DFT results

According to HSE06, In2LiS3Cl (P4332) has a computed least direct gap of 3.25 eV and a computed band gap with spin-orbit coupling of 3.15 eV.

According to HSE06, Al2FeWSi2 (Pmma) has a computed least direct gap of 0.61 eV.

At the HSE06 level, SnSe2O6 (Pa-3) shows a computed least direct gap of 4.78 eV.

According to HSE06, As2Se3 (P21/c) has a computed least direct gap of 2.44 eV and a computed band gap with spin-orbit coupling of 2.22 eV. As measured, As2Se3 (amorphous) has an optical gap of 1.76 eV (300 K, liquid quenched). As measured, As2Se3 (phase not stated) has a smallest direct gap of 2.0 eV (single crystal, 300 K, optical absorption).

At the HSE06 level, PdHfGe (F-43m) shows a computed least direct gap of 2.02 eV and a computed band gap with spin-orbit coupling of 0.79 eV.

At the HSE06+D3 level, Rb8PbSn3Te12 (C2) shows a computed least direct gap of 1.39 eV, a density of 5.31 g/cm³ and an energy above competing phases of 27 meV/atom.

At the HSE06 level, Sr2SF2 (I4/mmm) shows a computed least direct gap of 4.79 eV.

At the HSE06 level, RbTh2Sb3 (P-3m1) shows a computed least direct gap of 1.05 eV and a computed band gap with spin-orbit coupling of 0.42 eV.

At the HSE06 level, BaPtO3 (Pbca) shows a computed least direct gap of 3.77 eV.

According to HSE06, AlSi2C2N (P3m1) has a computed least direct gap of 2.09 eV.

At the HSE06 level, NaW2O9As (P212121) shows a computed least direct gap of 3.25 eV.

At the HSE06 level, V4Ba3O13 (C2/c) shows a computed least direct gap of 4.74 eV, a density of 3.99 g/cm³ and an energy above competing phases of -5 meV/atom.

At the HSE06 level, PbHf2O5 (P-1) shows a computed least direct gap of 3.83 eV.

At the HSE06 level, In2LiK5NHS5 (P1) shows a computed least direct gap of 3.32 eV and a computed band gap with spin-orbit coupling of 3.32 eV.

According to HSE06, TiInTl3GeO10 (P21/m) has a computed least direct gap of 1.89 eV, a computed band gap with spin-orbit coupling of 1.51 eV, a density of 8.19 g/cm³ and an energy above competing phases of 69 meV/atom.

At the r²SCANh level, Au2Cd2O7 (Fd-3m) shows a computed least direct gap of 1.13 eV, a density of 9.18 g/cm³ and an energy above competing phases of 188 meV/atom.

According to HSE06, wollastonite (CaSiO3) (P-1) has a computed least direct gap of 6.84 eV.

According to HSE06, Cu2SiO3 (Immm) (ISPIN = 1) has a computed least direct gap of 3.38 eV and a density of 2.24 g/cm³.

At the r²SCANh level, Ga2CaSe2S2 (Cccm) shows a computed least direct gap of 3.42 eV, a density of 3.99 g/cm³ and an energy above competing phases of 27 meV/atom.

According to HSE06, GaAsO4 (Imma) has a computed least direct gap of 3.70 eV.

At the HSE06 level, ScYO3 (Pnma) shows a computed least direct gap of 6.33 eV.

According to HSE06, Cu2MgGeSe4 (I-42m) has a computed least direct gap of 1.22 eV.

According to HSE06, HfNF (Pmmn) has a computed least direct gap of 3.47 eV and a computed band gap with spin-orbit coupling of 3.48 eV.

According to HSE06, Rb2MnSnSe2S2 (P-421m) has a computed least direct gap of 2.77 eV.

At the r²SCAN+U level, LiNiO2 (C2/m) shows a computed least direct gap of 1.03 eV. As measured, LiNiO2 (R-3m) has a band gap of 0.4 eV (powder).

According to r2SCAN, Al2Ca2SrN4 (C2) has a computed least direct gap of 2.79 eV.

According to r2SCAN, Sc2ZrMoN4 (Pmmn) has a computed least direct gap of 0.11 eV.

At the r²SCAN+D4 level, CuLaI4 (P4/nbm) shows a computed least direct gap of 2.36 eV.

At the HSE06 level, Ti2MnO6 (Cmmm) shows a computed least direct gap of 1.84 eV.

According to HSE06, Na2AsSe2S (C2/m) has a computed least direct gap of 2.47 eV.

According to HSE06, Cm3TaO7 (Pnma) has a computed least direct gap of 4.23 eV.

According to HSE06, melilite-type MgBa2Ge2O7 has a computed least direct gap of 5.66 eV, a density of 4.71 g/cm³ and an energy above competing phases of -19 meV/atom.